With DFT (PBEsol), we obtain for InCu2Sb (P-6m2) a unit-cell edge length a of 4.111 Å, a unit-cell parameter c of 4.997 Å, a mass density of 8.256 g/cm^3 and an average nearest-neighbour interatomic distance of 2.580 Å.

Calculations on iron diarsenide (Pnnm) (at a pressure of 5 GPa) with DFT (PBEsol) yield a longest Fe–neighbour distance in the first coordination sphere of 2.334 Å and a volumetric change of -2.890 %.

Calculations on beta-molybdenum monoboride with r2SCAN meta-GGA (remark: without LO-TO splitting) yield a top zone-centre optical mode of 696 cm^-1.

With DFT-LDA, we obtain for fluorite cadmium(II) fluoride (Fm-3m) a volume of 12.5 Å^3/atom. When it is measured, the volume is 13.03 Å³/atom (diffraction).

Calculations on hafnon (hafnium orthosilicate) with DFT (PBEsol) yield a C13 of 152.9 GPa, a C33 of 491.8 GPa, a C44 of 112.2 GPa, a Poisson's ratio νH in the Hill approximation of 0.296, a vL (polycrystal) of 7.394 km/s and a vt (polycrystal) of 3.982 km/s.

Calculations on Al1 As2 In2 Sb1 (I-4m2) with PET-OMAD-S (machine-learned potential) yield a volume of 28.2 Å^3/atom.

Calculations on O3-NaRhO2 (R-3m) with HSE06@PBE yield a theoretical bandgap of 3.07 eV. When NaRhO2 (R-3m) is measured, the band gap is 1.8 eV (298 K, UV-vis diffuse reflectance).

With r2SCAN meta-GGA, we obtain for Au1 K1 Te1 (P63/mmc) a theoretical bandgap of 0.00 eV.

Calculations on δ-Al3Ni2 with DFT (PBEsol) yield an intrinsic resistivity at 300 K of 5.2 μΩ·cm.

With GLLB-SC, we obtain for ordered CdS0.5Se0.5 (P-4m2) a CBM effective mass of 0.13 mₑ.

With PET-MAD-S 1.6 (machine-learned potential), we obtain for Ir2 Pt1 Rh1 (P4mm) a formation enthalpy of -0.01 eV/atom.

With PET-OMAD-S (machine-learned potential), we obtain for sodium lanthanum oxide (R-3m) a minimum optical phonon frequency ω_min at the Γ point (imaginary modes negative) of 109.2 cm^-1.

With PBEsol on HSE06 bands with spin–orbit coupling, we obtain for rock salt strontium sulphide (Fm-3m) an isotropically averaged electron mobility μe at 300 K of 55.77 cm2/V·s.

With r2SCAN meta-GGA, we obtain for 3C-elemental silver (-1% biaxial strain parallel to (001)) a ρλ figure of merit for basal-plane transport of 8.463 10⁻¹⁶ Ω m², a ρ0 × λ (∥ c) of 8.398 10⁻¹⁶ Ω m², a strain energy of 0.500 meV per atom and an average in-plane normal stress (+ tensile, − compressive) of -0.589 GPa.

Calculations on CsCl-type SiRu (Pm-3m) with PET-OMAD-S (machine-learned potential) yield a volume of 12.3 Å^3/atom.

With PET-OMAD-S (machine-learned potential), we obtain for BeMgZnTe3 (P3m1) a formation enthalpy of -0.47 eV/atom.

Calculations on CuAu-ordered GaAlN2 (P-4m2) (+1.6% biaxial strain in the (001) plane) with PBEsol on HSE06 bands with spin–orbit coupling (remark: doubtful) yield an electron mobility perpendicular to the strained plane at 300 K of 881.7 cm2/V·s. In experiments on Al0.5Ga0.5N (alloy, P63mc), the electron mobility is 33.6 cm²/(V s) (film, doped, 1.4e+18 carriers per cm³, 295 K, Hall mobility, van der Pauw Hall effect).

With PET-OMAD-S (machine-learned potential), we obtain for hexagonal close-packed lutetium (under uniaxial strain of +2% in the [0001] direction) a strain energy of 2.956 meV per atom and an axial stress under uniaxial loading (tensile positive) of 1.754 GPa.

Calculations on tetragonal perovskite lead titanium oxide with HSEsol yield a theoretical bandgap of 2.87 eV.

With DFT-LDA, we obtain for AlBN2 (R3m) a theoretical minimum vertical band gap of 3.672 eV.

With DFT (PBEsol), we obtain for Al2 Cu1 Ni1 (P4/mmm) a volume of 12.3 Å^3/atom.

With non-SCC DFTB (tight binding), we obtain for silicon dioxide (Cc) (at a pressure of 3 GPa) a volume of 12.6 Å^3/atom. Experimentally, SiO2 (Cc) at ambient pressure has a volume of 14.65 Å³/atom (diffraction).

With DFT (PBEsol), we obtain for ordered In0.5Al0.5P (P3m1) (in the unit cell of GaAlP2) a theoretical bandgap of 1.22 eV. As measured, In0.5Al0.5P (alloy, F-43m) has a smallest direct gap of 2.69 eV (film, 5 K).

With DFT (PBEsol), we obtain for ZnCd3O4 (Pm-3m) a mass density of 7.836 g/cm^3, an average nearest-neighbour interatomic distance of 2.312 Å, a unit-cell edge length a of 4.624 Å, an average distance d_avg from Cd to the 6 nearest atoms of 2.312 Å and an average distance d_avg from Zn to the 6 nearest atoms of 2.312 Å.

Calculations on VRuSi (F-43m) with DFT (PBEsol) (remark: without LO-TO splitting) yield a top zone-centre optical mode of 292 cm^-1.

Calculations on ordered Mg0.5Cd0.5S (P3m1) (under uniaxial strain of -1.5% in the [0001] direction) with DFT (PBEsol) (remark: without LO-TO splitting) yield a top zone-centre optical mode of 331 cm^-1.

With HSE06@PBE, we obtain for rock salt potassium chloride (Fm-3m) a theoretical bandgap of 6.59 eV. Measurements on it find a band gap of 8.5 eV.

Calculations on Ge1 Ti1 Zr1 (R3m) with r2SCAN meta-GGA yield a volume of 20.3 Å^3/atom.

Calculations on beryllium carbide (Fm-3m) (+3% biaxial strain parallel to (001)) with MS2 yield a theoretical minimum vertical band gap of 4.075 eV.

With PET-MAD-S 1.6 (machine-learned potential), we obtain for Ag1 Pd1 Sb1 Sn1 (P3m1) a bulk modulus B of 71 GPa.

With DFT (PBEsol), we obtain for titanium diboride (P6/mmm) (in the unit cell of MgB2) a DOS near EF (about ±0.2 eV) of 0.138 states/eV per atom, a Voigt–Reuss–Hill shear modulus of 192.9 GPa, an E_Hill of 411.6 GPa, a C11 of 514.5 GPa, a C12 of 40.48 GPa and a C13 of 22.65 GPa. As measured, unstrained TiB2 (P6/mmm) has a shear modulus of 230 GPa (300 K), a Young's modulus of 565 GPa (polycrystal, 293 K, evaluated trend of published measurements) and a C12 of 48.98 GPa (single crystal, 300 K). As measured, unstrained TiB2 (hexagonal, P6/mmm) has a C11 of 690 GPa (single crystal, 298 K) and a C13 of 99 GPa.

Calculations on Mo1 Ta1 (P4/nmm) with MS2 yield a volume of 16.5 Å^3/atom.